cadmium zinc tin oxide (CdZnSn4O10) in Amm2, +2% biaxial strain in the (010) plane
functional: LDA
calculated smallest direct gap: 1.030 eV

thallium lanthanum tantalum oxide (TlLaTa2O7) in P4/mmm
functional: PBE
calculated smallest direct gap: 2.348 eV

Sn3GeSi2N8 in Pm, +2% biaxial strain in the (100) plane, other dimensions held
functional: HSE06@PBE
calculated smallest direct gap: 2.062 eV

C in Fd-3m
functional: GW (G0W0@PBE)
calculated smallest direct gap: 7.373 eV
observed: smallest direct gap = 7.02 eV (diamond, single crystal, 295 K, reflectance)

cubic AlLaO3 in Pm-3m, +3% uniaxial strain along [110]
functional: r²SCAN+D3(BJ)-ATM+SOC
calculated smallest direct gap: 3.772 eV
observed: unstrained AlLaO3 (perovskite, R-3c): band gap = 5.6 eV

NaCl-type sodium hydride
functional: GW (G0W0@PBE)
calculated smallest direct gap: 6.966 eV

GeSi5N8 in Pm
functional: HSE06@PBE
calculated smallest direct gap: 5.622 eV

SnO2 in Fd-3m
functional: r2SCAN
remark: doubtful
calculated smallest direct gap: 2.401 eV
observed: SnO2 (P42/mnm): band gap = 3.6 eV (bulk)

ZrHf2SSe5 in P3m1, +1% uniaxial strain along [0001]
functional: r2SCAN
calculated smallest direct gap: 1.412 eV

ScCu2AlO4 in C2/m
functional: PBE
calculated smallest direct gap: 2.041 eV

antifluorite sodium sulphide in Fm-3m
functional: PBE+D3(BJ)
calculated smallest direct gap: 2.667 eV

cesium potassium hafnium fluoride (CsKHfF6) in P3m1, +2.4% biaxial strain in the (0001) plane, other dimensions held
functional: LDA
calculated smallest direct gap: 6.819 eV

indium gallium telluride (InGa3Te4) in P3m1
functional: GW (G0W0@PBEsol)
remark: doubtful: the step to a band edge, which was taken from another method's bands, may not hold here
calculated smallest direct gap: 0.880 eV

Cs2Sn2Br3I3 in Pmmm
functional: PBEsol
calculated smallest direct gap: 0.356 eV
observed: Cs2Sn2Br3I3 (alloy, Pm-3m): band gap = 1.56 eV (diffuse reflectance)

MgO in Fm-3m
functional: GW (G0W0@LDA)
calculated smallest direct gap: 7.652 eV
observed: band gap = 7.8 eV (rock-salt, approximate)

SnSSe, sheet, -2.4% uniaxial strain along a shortest lattice vector
functional: r2SCAN
calculated smallest direct gap: 1.742 eV